Calculated properties

ωB97M-V//ωB97X-D3(BJ) gives cleavage of the InH₃–AsH₃ bond in gas-phase InH₃(AsH₃) (remark: not checked against measurements) a ΔE_diss(0 K) of 0.28 eV.
r²SCAN+rVV10 predicts that defect-pyrochlore-structured BaSnO₃ (fully optimized at 0 GPa) (remark: not checked against measurements; the defect-pyrochlore cell's phonons weren't tested) has an energy with the perovskite phase taken as zero of 1475.0 meV per formula unit.
r2SCAN gives near-interface O vacancy in Si₄O₅N₂/Si(001) (0.3 Å into the amorphous Si4O5N2 from interface 1, total charge 0, reaction: Si-Si + HCl → Si-Cl + H-Si) (remark: one path at one site in one model; not checked against measurements) a forward energy barrier of 1.62 eV, a reverse barrier of 1.56 eV and a reaction energy ΔE_r (E_FS − E_IS) of 0.06 eV.
RPBE//rev-vdW-DF2 predicts that the reaction 3 Rh(CH2CHCH2)(CO)2(g) + 4 SiH3N(CH3)2(g) → Rh3Si4(s) + 3 CH3CHCH2(g) + 4 HN(CH3)2(g) + 6 CO(g) + 5/2 H2(g) (remark: this method missed its lab check, putting depositions too far uphill) has a ΔE_rxn (electronic) of -2.31 eV, a ΔG at 200 °C with each gas at 1 bar of -7.38 eV, a ΔG at 300 °C with each gas at 1 bar of -8.45 eV and a ΔG at 400 °C with each gas at 1 bar of -9.49 eV.
ωB97X-D3(BJ) gives gaseous AlCl(NHtBu)⁺ (singlet, rearranged, cation of: (tert-butylamido)chloroaluminium) a r(Al-Cl) of 2.018 Å and a r(Al-N) of 1.712 Å.
r2SCAN predicts that C15b ZrCu₅ has an a-axis lattice constant of 6.823 Å. Experimentally, ZrCu5 (F-43m) has a = 6.87 Å.
LAK on r²SCAN geometries gives an O atom (bonded to 3 In and 1 Zn; 3.85 Å from the defect) at an O vacancy holding one H (charge -1; as H on metal; the missing O was bonded to 4 In; nearest metals In at 1.7 Å, In at 1.9 Å, In at 2.2 Å, In at 3.1 Å and In at 3.7 Å) in amorphous oxide with a metal composition of In:Ga:Zn = 10:1:1 (remark: such values missed their lab check; a learned potential made the glass; it may ionize in a larger cell; metals trap two of the electrons, and in HSE06 such forms are almost never as stable as charge +1) a ¹⁷O quadrupole coupling constant (C_Q) of -2.67 MHz.
DD-PBE0 on HSE06 geometries predicts that O-site C (C_{O}) in rutile SnO₂ (charge -1, spin 1/2, about C2v symmetry, nucleus: Sn with 5 O at 2.06 to 2.12 Å and 1 C at 2.08 Å, 2.08 Å from the atom with the most spin, mean of 3 alike) (remark: the isotropic part lacks core polarization) has a Fermi contact term of the ¹¹⁹Sn hyperfine interaction of 660 MHz and an anisotropic ¹¹⁹Sn hyperfine coupling constant b (A∥ = a + 2b) of -13.0 MHz.
DD-PBE0 gives the nitrogen-on-oxygen substitutional defect in amorphous indium-gallium-zinc oxide (In:Ga:Zn molar ratio of 1:3:2) (site: O, original bonds: O–Ga 1.85 Å, O–Ga 1.87 Å, O–Ga 1.89 Å) (remark: a learned potential made the glass; not checked against measurements, and a related check on crystals missed; a single hole may be bound too weakly; one site in one model) an effective electron correlation energy (U) of 0.00 eV.
transition-state theory on PBE0-D3(BJ) gives the gas-phase reaction Ru(dmap)3 + H2O → Ru(OH)(dmap)2 + Hdmap (dmap: 1-dimethylamino-2-propoxo) (remark: not checked against measurements; the saddle lies below the separated products; the reactants first form a complex; the barrier from the reactants' complex may be much higher) a decadic logarithm of the rate per molecule (s⁻¹) at T = 200 °C with 100 Pa of the co-reactant of 4.7, a decadic logarithm of the rate per molecule (s⁻¹) at T = 300 °C with 100 Pa of the co-reactant of 4.2 and a decadic logarithm of the rate per molecule (s⁻¹) at T = 400 °C with 100 Pa of the co-reactant of 3.9.
HSE06 predicts that interstitial hydrogen near the interface of SiO₂ with Si₀.₇₅Ge₀.₂₅(110) pseudomorphically strained to Si (0.1 Å into the Si0.75Ge0.25 from interface 2, bonded to 1 O at charge +1, bonded to 1 Si at charge -1) (remark: one site in one model; a metastable level; its depth differs with its charge; this method missed its lab check; includes rebonding) has a configuration-coordinate difference ΔQ between the +1 and 0 charge states of 6.0 amu^½ Å.
HSE06-D3(BJ)//r²SCAN+rVV10 with a CCSD(T) cluster correction predicts that the reaction GeH4(g) + Cl* → H* + GeH3Cl(g) (exchange with a surface group; the two bonds swap partners) at a surface Si atom on Cl/Si(111) (1.15 nm² supercell) (remark: not checked against measurements) has an E_a (relative to the adsorbed state) of 2.43 eV, an E_TS relative to separated reactants of 2.25 eV, a reverse barrier height with respect to the products in their adsorbed state of 2.31 eV and an overall barrier height, largest energy difference between any state and a later, higher one, counting desorption of 2.43 eV.
RPBE ΔSCF on r²SCAN+rVV10 geometries predicts that a surface Ru atom (bonded to 6 Al and 4 Ru, and to 2 C of the adsorbate; 0.1 Å above the adsorbate-free surface's top heavy atom; one of 2 alike) beside intact adsorbed HfCp(NMe2)3 on pristine RuAl(110) (coverage = 1.00/nm2) (remark: its lab check passed, but had no case like this; partly dissociated, with a bond stretched by over 18%; its calibration, in a metal, may not carry over; at best metastable, as a reacted form is lower) has an E_B(Ru 3d5/2) (E_F = 0, calibrated to one experimental line) of 278.95 eV.
RPBE//rev-vdW-DF2 predicts that CCHCHCC* → CHCHCC* + C* on the Mo/N-terminated β-Mo₂N(001) surface (remark: not checked against measurements) has an energy change of the surface reaction, each species adsorbed on its own of -0.31 eV.
optB88-vdW//rev-vdW-DF2 gives the reaction Ti(CH3CH(CH3)O)4(g) + 5/2 [AlH(CH3)2]2(g) → TiAl(s) + 4 Al(CH3CH(CH3)O)(CH3)2(g) + 3/2 H2(g) + 2 CH4(g) (remark: this method missed its lab check, putting depositions too far uphill) a ΔE_rxn (electronic) of 0.62 eV, a ΔG at 200 °C with each gas at 1 bar of -2.07 eV, a ΔG at 300 °C with each gas at 1 bar of -2.63 eV and a ΔG at 400 °C with each gas at 1 bar of -3.18 eV.
PBEsol ΔSCF on r²SCAN+rVV10 geometries predicts that a surface Hf atom (bonded to 6 O, and to N of the adsorbate; 3.2 Å below the adsorbate-free surface's top heavy atom) beside intact adsorbed BuNH2 on HfO₂ (amorphous, 6.7 surface OH per nm²) (coverage = 0.84/nm2) (remark: its lab check passed, but had no case like this; one small patch, and a learned potential made the glass; its calibration, in a metal, may not carry over; less sure for a transition metal in a compound) has a Hf 4f7/2 core-level binding energy (CLBE, from the surface's pre-adsorption vacuum level, aligned to one measured peak) of 20.37 eV.
HISS + one-dimensional multiphonon theory with HSE06 coupling predicts that Ga-site Pd (Pd_{Ga}) in wurtzite GaN (M_tot = 2 μ_B at q = +1, M_tot = 3 μ_B at q = 0) (remark: such values missed their lab check badly, and real capture can be far faster) has a hole trapping cross-section at 300 K, direct multiphonon mechanism, trap charge 0 before capture of 1.4e-16 cm².
r²SCAN+rVV10 predicts that a shorted capacitor of monoclinic (P21/c) ZrO2 (001) between Ti-ended TiN(111) electrodes (8 cation planes thick, clamped to the polar phase's lattice, twofold axis a along the polar phase's long axis, rock-salt TiN strained to fit the film, abrupt single-domain model, at the narrower of its two interfaces) (remark: not checked against measurements; the film reconstructed here) has an interfacial O–Ti contact density (O in the film, Ti in the electrode) of 22.5 per nm², a shortest contact distance between film O and electrode Ti atoms of 2.02 Å, an average length of interfacial contacts between O atoms of the film and Ti atoms of the electrode of 2.16 Å, an interfacial Zr–Ti contact density (Zr in the film, Ti in the electrode) of 23.8 per nm², a shortest contact distance between film Zr and electrode Ti atoms of 2.87 Å and an average length of interfacial contacts between Zr atoms of the film and Ti atoms of the electrode of 3.28 Å.
CCSD(T)//PBE0-D3(BJ) gives the gas-phase reaction MnCp(CO)2(PMe3) → MnCp(CO)(PMe3) + CO a bond dissociation energy at 298 K (as an enthalpy) of 226.0 kJ/mol.
r²SCAN ΔSCF gives the O-Ge pair (Oᵢ–Ge_{Al}) in alpha-Al₂O₃ (charge -3, atom: Al with 7 O at 1.83 to 2.35 Å, 1.9 Å from the defect) (remark: such values missed their lab check, which had only other elements) an Al 2p core-level binding energy shift from the defect-free crystal of -0.86 eV, an initial-state term of ΔE_B(Al 2p) (defective minus perfect crystal) of -0.79 eV and a ΔE_B(Al 2p) due to final-state effects (vs. the pristine host) of -0.07 eV.
r²SCAN + Boltzmann transport with a constant mean free path predicts that B1 TiC (r2SCAN lattice parameters and atomic positions) (remark: not checked against measurements) has a transverse orbital magnetoresistance ratio averaged over three axes for field times mean free path of 100 T nm of 1.1 %, a transverse orbital magnetoresistance ratio averaged over three axes for field times mean free path of 1000 T nm of 52 %, an ordinary (orbital) longitudinal magnetoresistance averaged over three axes at a field–mean-free-path product of 100 T nm of 0.095 % and an ordinary (orbital) longitudinal magnetoresistance averaged over three axes at a field–mean-free-path product of 1000 T nm of 1.9 %.
RPBE predicts that Mo migration by the vacancy mechanism in hcp Co (P63/mmc) (path: the lowest for long-range travel, on Co's site, paired with a vacancy of Co) (remark: a rival form or path lies close; this method missed its lab check) has a migration barrier at a hydrostatic volumetric strain of -1.5% of 0.943 eV, a migration barrier at a hydrostatic volumetric strain of +1.5% of 0.853 eV, an E_m at -2% biaxial (001) in-plane strain of 0.950 eV, an E_m at +2% biaxial (001) in-plane strain of 0.825 eV, a diffusion barrier for the most favourable orientation under uniaxial [100] loading, strain -1% of 0.864 eV and a diffusion barrier for the most favourable orientation under uniaxial [100] loading, strain +1% of 0.861 eV.
r²SCAN+rVV10 gives the band of the scissor of CH2 bonded to C and three Ru (one mode per cell) at the reacting site before the step Et* + H* → C2H6 (earlier: C2H6 dissociates at a bond to H) on pristine Ru(0001) slab (1.0 nm² surface cell) a band composition (share of the assigned motion) of 73 %.
r²SCAN with HSE06 band edges predicts that Ni on Ga's site in alpha-Ga2O3 (R-3c) (in the growth that favours it most, with chemical potentials relative to the elements of -1.69 eV for Ni and -3.53 eV for Ga) (remark: not checked against measurements) has a defect formation energy at the valence band maximum (q = +2) of -0.24 eV, a defect formation energy at the valence band maximum (q = +1) of -0.85 eV, a defect formation energy at the valence band maximum (q = 0) of 1.12 eV, a defect formation energy at the valence band maximum (q = -1) of 3.44 eV and a formation energy ΔE_f with the Fermi level at the center of the bandgap of 1.12 eV.
ωB97X-D3(BJ) predicts that an intermediate formed when RhCl(CO)₂ undergoes gas-phase ligand exchange with Zn(C₂H₅)₂ to yield Rh(C₂H₅)(CO)₂ and Zn(C₂H₅)Cl (singlet, with both the reactant and the product bonds) has a separation of the zinc and chlorine atoms between which the reaction forms a bond of 2.34 Å and a Zn-Cl Mayer bond order (bond formed by the reaction) of 0.60.
r²SCAN-D4//ωB97X-D3(BJ) predicts that the gas-phase ion-pair formation e⁻ + ZnH(tBu) → ZnH⁻ + tBu⁺ + e⁻ (remark: not checked against measurements) has a thermodynamic energy threshold E_thr at 0 K of 8.30 eV.
HSE06 on r²SCAN geometries predicts that an O atom (bonded to 2 In and 1 Ga; 2.75 Å from the defect) at interstitial H (charge -1; as H on metal; nearest metals In at 1.7 Å, In at 3.1 Å, In at 3.2 Å, Ga at 3.4 Å and Ga at 3.5 Å) in amorphous oxide with a metal composition of In:Ga:Zn = 2:2:1 (remark: such values missed their lab check; a learned potential made the glass; usually not the lowest form at this charge; includes a lasting rearrangement of the glass) has a ¹⁷O quadrupole coupling constant (C_Q) of 3.19 MHz.
RPBE on rescaled rev-vdW-DF2 geometries predicts that Ag in place of one Co atom 0.9 Å below the Co/Si-terminated CoSi(100) surface (Ag relaxes off the site) (remark: the same calculation in rev-vdW-DF2 missed its lab check on pure metals) has an impurity segregation energy, E(this site) − E(same site type 4.3 Å deep) of -1.72 eV.
HSE06 ΔSCF on r²SCAN geometries predicts that Ge on Si's site next to O on N's site in β-Si3N4 (P63/m) (charge -1, on the N site with 3 Si at 1.73 Å, atom: Ge with 3 N at 1.95 to 2.01 Å, part of the defect) (remark: such values missed their lab check) has a Ge 2p core-level binding energy shift relative to substitutional Ge on the Si site in charge state 0 of -2.30 eV.
r²SCAN ΔSCF on r²SCAN+rVV10 geometries predicts that a C atom (in C5HF6O2; bonded to H and 2 C) of reacted hexafluoroacetylacetone (enol) (split into C5HF6O2 (on In and Zn) and H (on O)) on clean amorphous InGaZnO₄ surface (coverage = 0.86/nm2) (remark: not checked against measurements; one small patch, and a learned potential made the glass; other products may be lower) has a ΔBE(C 1s) vs. C bonded to H and 2 C in Hhfac(g) of -0.81 eV, an initial-state part of the C 1s shift (relative to C bonded to H and 2 C in gaseous Hhfac) of 0.59 eV and a final-state (screening) part of the C 1s shift (relative to C bonded to H and 2 C in gaseous Hhfac) of -1.40 eV.
HSE06-D3(BJ)//r²SCAN+rVV10 gives the reaction H* + H* → H2(g) (recombinative desorption) at the two atoms of the upper terrace's last dimer (Si-H and Ge-H) on 2×1-reconstructed Si(001) with rebonded SB steps and no spectator adsorbates (4.73 nm² supercell) (remark: not checked against measurements; its electronic state is in doubt; other bonds change too; the steps were kept buckled, though a level form with spins is lower in some methods) a reaction energy ΔE_r to the isolated products of 1.59 eV.
r2SCAN predicts that an O atom (bonded to 1 Ga and 3 Zn; 3.98 Å from the defect) at interstitial H (charge -1; as a hydroxyl; nearest metals Ga at 2.4 Å, Zn at 2.6 Å, In at 2.7 Å, In at 2.7 Å and Zn at 3.0 Å) in amorphous oxide with a metal composition of In:Ga:Zn = 1:3:6 (remark: not checked against measurements; a learned potential made the glass; metals trap two of the electrons, and in HSE06 such forms are almost never as stable as charge +1; without the cell's charged background, about 0.2 eV higher per unit of positive charge; with the core hole its sign may differ) has an initial-state chemical shift of the O 1s binding energy from its mean in the defect-free film of 0.40 eV and an initial-state O 1s core-level shift (CLS) from the same atom's binding energy in the pristine structure of 0.04 eV.